crystal & space group & system & method & remark & result & measured \\
\hline
As$_2$CaCd$_2$ & P-3m1 & - & r2SCAN meta-GGA & without LO-TO splitting & highest-frequency Γ mode without LO–TO splitting 189 cm-1 & - \\
AlB$_2$P$_3$ & P3m1 & +1% [0001] uniaxial strain & PET-OMAD-S (machine-learned potential) & - & strain energy E$_s$ 1.220 meV atom⁻¹; σ (uniaxial, tension positive) 2.679 GPa & - \\
BaCo$_2$Li$_9$ & P6/mmm & - & LAK & doubtful: it includes the strain energy of another functional's geometry & ΔH$_f$ 0.29 eV atom⁻¹ & - \\
ZrTe5 & Cmcm & - & HSE03 & doubtful: the step to a band edge, which was taken from another method's bands, may not hold here & calculated electronic band gap 0.00 eV & band gap 0.01 eV (orthorhombic Cmcm, single crystal, 2 K, magneto-optical transmission) \\
MoO$_6$SnSr & P312 & - & GGA-PBEsol & - & density 5.105 g cm⁻³; ⟨d$_{NN}$⟩ 2.010 Å; unit cell dimension a 5.337 Å; c-axis length 5.252 Å; avg. NN distance at the Sr site (6 neighbors) 2.547 Å & - \\
Ga$_2$O$_6$Zn$_3$ & R3m & (0001) in-plane biaxial strain of +1% & GGA-PBE & - & strain energy E$_s$ 1.829 meV atom⁻¹; average in-plane stress (tensile positive) 2.689 GPa & - \\
ordered Cd$_{0.5}$Hg$_{0.5}$Se$_{0.5}$Te$_{0.5}$ & R3m & (0001)-plane biaxial strain: +3%, cell clamped out of plane & Stillinger-Weber (force field) & - & lowest ω$_{opt}$(Γ) (< 0 if imaginary) 51.56 cm-1 & - \\
Hg$_6$MgZr & P-6m2 & - & PET-OMat-S (machine-learned potential) & - & ΔH$_f$ -0.04 eV atom⁻¹ & - \\
alpha-trisilicon tetranitride & - & (0001) in-plane biaxial strain of +1% & DFT-LDA & - & volume 10.5 Å3/atom & unstrained Si3N4 (P31c): volume 10.49 Å³/atom (diffraction) \\
Al$_4$C$_4$Zr & P-3m1 & -2% [1-100] uniaxial strain & r2SCAN meta-GGA & - & density of electronic states g(E) within roughly 0.4 eV on either side of the Fermi level 0.103 states/eV per atom; strain energy E$_s$ 4.832 meV atom⁻¹; σ (uniaxial, tension positive) -6.645 GPa & - \\
ordered WGe$_{0.5}$Si$_{0.5}$O$_4$ & I-4 & - & GGA-PBEsol & - & ΔH$_f$ -1.89 eV atom⁻¹ & - \\
NbP & P-6m2 & - & r2SCAN meta-GGA & - & density of electronic states g(E) within roughly 0.2 eV on either side of the Fermi level 0.192 states/eV per atom; mean Fermi velocity ⟨v$_F$⟩ 3.555 10⁵ m/s & - \\
CaF$_2$I$_2$Mn & R-3m & - & DFT-LDA & doubtful & electron band mass 2.95 mₑ & - \\
CHfNW & P3m1 & - & GGA-PBEsol & - & volume 10.8 Å3/atom & - \\
CoCuPSb & P3m1 & - & RPBE & - & volume 16.5 Å3/atom & - \\
ordered Cd$_{0.75}$Zn$_{0.25}$S & Cm & -2.4% [100] uniaxial strain & GGA-PBEsol & - & electron band mass 0.13 mₑ & - \\
MoRh$_3$ & Pm-3m & at the lattice parameters of NbRh$_3$ & r2SCAN meta-GGA & - & density of electronic states g(E) within roughly 0.2 eV on either side of the Fermi level 0.925 states/eV per atom; mean Fermi velocity ⟨v$_F$⟩ 3.842 10⁵ m/s; Hill-averaged shear modulus G$_H$ 145.2 GPa; Hill-averaged Young's modulus 366.0 GPa; C$_{11}$ 408.1 GPa; C$_{12}$ 178.2 GPa & - \\
B$_{12}$HgLi & P6/mmm & at the lattice parameters of LiHgC$_{12}$ & RPBE & doubtful: it relaxed to a cell whose proportions differ from the given one's by over 8% & density of electronic states g(E) within roughly 0.4 eV on either side of the Fermi level 0.356 states/eV per atom & - \\
HfMnV & Imma & - & MACE-MPA-0 (machine-learned potential) & - & volume 15.2 Å3/atom & - \\
ordered InP$_{0.2}$As$_{0.8}$ & I-4m2 & - & LAK & - & electron band mass 0.03 mₑ & - \\
2H-silver cobaltite & - & (0001) in-plane biaxial strain of +1.5% & SevenNet-0 (machine-learned potential) & - & volume 11.8 Å3/atom & - \\
BiNb$_2$O$_{10}$Ta & Amm2 & - & GGA-PBE & - & lowest ω$_{opt}$(Γ) (< 0 if imaginary) 48.06 cm-1 & - \\
gamma-CuTi & P4/nmm & - & PET-MAD-S 1.6 (machine-learned potential) & - & volume 14.1 Å3/atom & volume 14.22 Å³/atom (diffraction) \\
fluorite magnesium difluoride & Fm-3m & - & GGA-PBE & - & density 3.341 g cm⁻³; ⟨d$_{NN}$⟩ 2.158 Å; unit cell dimension a 4.985 Å; smallest separation between any magnesium atom and another atom 2.158 Å & MgF2 (P42/mnm): density 3.18 g/cm³ (Irtran 1) \\
ScGaO3 & R32 & - & r2SCAN+rVV10 & - & calculated electronic band gap 4.52 eV & - \\
FeNi2O3 & P-3m1 & -0.8% biaxial strain in the (10-10) plane & GGA-PBEsol & not the ground state & c-axis length 7.210 Å; density 6.785 g cm⁻³; ⟨d$_{NN}$⟩ 2.070 Å; minimum first-shell coordination distance d$_{min}$ of O 2.051 Å; longest O–neighbour distance in the first coordination sphere 2.117 Å; out-of-plane strain ε$_⊥$ for the (10-10) orientation 1.197 % & - \\
P$_2$RuZn & R3m & (0001) in-plane biaxial strain of +1.6% & PET-OMat-S (machine-learned potential) & - & strain energy E$_s$ 3.394 meV atom⁻¹; average in-plane stress (tensile positive) 1.884 GPa & - \\
WPtSi & Pnma & - & GGA-PBEsol & - & density of electronic states g(E) within roughly 0.4 eV on either side of the Fermi level 0.550 states/eV per atom; Hill-averaged shear modulus G$_H$ 89.67 GPa; Hill-averaged Young's modulus 241.9 GPa & - \\
NaCl-type sodium iodide & - & under 1.5 GPa pressure & SevenNet-l3i5 (machine-learned potential) & - & volume 32.1 Å3/atom & NaI (Fm-3m) at ambient pressure: volume 33.90 Å³/atom (diffraction) \\
AlGaInSb$_3$ & Cm & - & MACE-MPA-0 (machine-learned potential) & - & volume 31.8 Å3/atom & - \\
Cu$_2$Pt & I4/mmm & - & GGA-PBE & - & unit cell dimension a 2.812 Å; c-axis length 10.03 Å; density 13.49 g cm⁻³; ⟨d$_{NN}$⟩ 2.557 Å & - \\
BMg$_2$O$_6$V & R3 & -3% [11-20] uniaxial strain & GGA-PBEsol & - & volume 9.4 Å3/atom & - \\